DFT results

Calculations on InB2P3 [Fmm2, orthorhombic] with r2SCAN+rVV10 yield an energy of formation of 0.1 eV/atom.

Calculations on Al7N2P3As2 [Imm2, orthorhombic] (+3% uniaxial strain along [001], other dimensions held) with DFT-PBEsol (remark: doubtful: the gap is so narrow that the bands may be crossed or inverted) yield a calculated smallest direct gap of 0.138 eV.

Calculations on InGaPAs [Pmm2, orthorhombic] (+2.4% uniaxial strain along [010]) with DFT-PBE yield a lowest optical phonon at the zone centre (negative if imaginary) of 64.50 cm⁻¹.

Calculations on Ca6ZrO8 [Fm-3m, cubic] with SevenNet-0 (machine-learned potential) yield a longitudinal speed of sound in a polycrystal of 7.192 km/s, a transverse speed of sound in a polycrystal of 4.156 km/s and an elastic Debye temperature of 558.0 K.

With DFT-PBEsol, we obtain for ordered Hf0.75Ti0.25O2 [P-4m2, tetragonal] (remark: without LO-TO splitting) a top optical phonon of 706 cm-1.

With GFN1-xTB (tight binding), we obtain for InAl4P5 [R3m] (-2% uniaxial strain along [0001]) an energy relative to the unstrained cell of 3.176 meV/atom and a uniaxial stress, positive in tension of -2.266 GPa.

Calculations on PbGe3 [P-4m2] with SevenNet-l3i5 (machine-learned potential) yield a volume of 28 Å³/atom.

Calculations on AuCo4In3 [P-6m2] (at 7.5 GPa) with DFT-PBEsol yield a volume of 15 Å³/atom.

With DFT-PBE, we obtain for Hf5Al2C3 [R-3m, rhombohedral] a lattice constant a of 3.284 Å, a lattice constant c of 51.10 Å, a density of 10.26 g/cm³, a mean distance to the nearest neighbour of 2.411 Å, a shortest distance from C to its first shell of neighbours of 2.230 Å and a longest distance from C to its first shell of neighbours of 2.349 Å.

Calculations on ScSbGa4Al2N8 [I-4m2] with PET-OMAD-S (machine-learned potential) yield a volume of 12 Å³/atom.

Calculations on CsMn2P2 [I4/mmm, tetragonal] (+1.6% biaxial strain in the (001) plane, other dimensions held) with DFT (LDA) yield a density of states within about 0.2 eV of the Fermi level of 0.648 states/eV per atom, a spin polarisation near the Fermi level of -70.05 %, a largest spin moment on one atom of 1.943 μB, an energy relative to the unstrained cell of 5.387 meV/atom and a mean in-plane stress, positive in tension of 2.404 GPa. As measured, unstrained CsMn2P2 (I4/mmm) has an ordered moment of 2.94 μB (for Mn, 3.5 K, neutron powder diffraction).

Calculations on YAlGa2N4 [I-4, tetragonal] with PET-OMat-S+D3(BJ) (machine-learned potential) yield a bulk modulus of 158 GPa.

Calculations on Ti3B2Si [P63/mmc, hexagonal] (+0.8% biaxial strain in the (0001) plane) with DFT-PBE yield a density of states within about 0.4 eV of the Fermi level of 0.598 states/eV per atom, an energy relative to the unstrained cell of 0.824 meV/atom and a mean in-plane stress, positive in tension of 1.791 GPa.

With r2SCAN+D3(BJ), we obtain for ZnSiN2 [P-6m2] a volume of 11 Å³/atom.

Calculations on SrCoOTe [Cmcm] with DFT-PBEsol yield a density of states within about 0.2 eV of the Fermi level of 0.565 states/eV per atom and a largest spin moment on one atom of 0.673 μB.

Calculations on Li2NbSe2 [P-4m2] (P-4m2 order with 100% unlike pairs) with DFT-r2SCAN yield a density of states within about 0.4 eV of the Fermi level of 0.731 states/eV per atom and an energy relative to the P-4m2 order with 67% unlike pairs of -9.261 meV/atom.